compound; symmetry; system; experiment; functional; remark; result
Ca4PCl5; C2/m, no. 12; -1% [100] uniaxial strain; -; GGA-PBEsol; without LO-TO splitting; highest zone-center phonon frequency 300 cm⁻¹
AgAuInBS4; I-4; -; -; GAM; -; hole mass (harmonic mean over directions) 0.965 m_e
Al4AsTe3; I4/mmm; -; -; optPBE-vdW; -; volume 24.1 Å³ per atom
La4Se3O4; Amm2, no. 38; (010)-plane biaxial strain: -1.6%; "La4Se3O4 (Amm2): a = 8.59, b = 4.101, c = 13.232 Å (diffraction, on the paper's own axes); unstrained La4Se3O4 (Amm2): density 6.1 g/cm³ (single crystal, X-ray diffraction)"; r²SCAN; -; "lattice constant a 8.415 Å; lattice constant b 4.153 Å; lattice constant c 13.04 Å; density 6.241 g/cm³; mean distance to the nearest neighbour 2.458 Å; shortest distance from O to its first shell of neighbours 2.363 Å"
CaCsP; P4/nmm, no. 129; -; -; r2SCAN+D4; -; "lowest optical phonon at the zone centre (negative if imaginary) 50.60 cm⁻¹; mean electronic relative permittivity 5.259; long-wavelength refractive index (mean over directions) 2.293; birefringence (extraordinary less ordinary index) -0.041"
Pb2HgBeAs4; I-42m, no. 121; -; -; HSE; -; calculated band gap 0.00 eV
CaAl2SiSn; P3m1; -; -; GGA-PBEsol; -; "density of states within about 0.2 eV of the Fermi level 0.211 states/eV per atom; shear modulus (Hill average) 24.67 GPa; Young's modulus (Hill average) 64.37 GPa; elastic constant C11 97.56 GPa; elastic constant C12 48.93 GPa; elastic constant C13 31.99 GPa"
ScGaN2; R-3m; +2% uniaxial strain along [0001], other dimensions held; -; WC; -; "energy relative to the unstrained cell 5.566 meV/atom; uniaxial stress, positive in tension 8.412 GPa"